According to GGA-PBEsol, HfNi8 in I4/mmm has a mean atomic volume of 11.3 Å³/atom.
According to HSE06+D3, thiourea phase V (CH4N2S) (8 GPa) has a mean atomic volume of 8.0 Å³/atom. As measured, CH4N2S (Pnma) at ambient pressure has a volume of 11.27 Å³/atom (diffraction).
According to r²SCAN, MnSeO4 in Cmcm (-1.5% isotropic strain within the (001) plane) has a total magnetic moment per atom of 0.83 μB/atom.
According to GGA-PBEsol, Ni2AgSn in Ama2 (at 2 GPa) has a D(E) averaged from about 0.2 eV below to about 0.2 eV above EF of 0.627 states/eV per atom.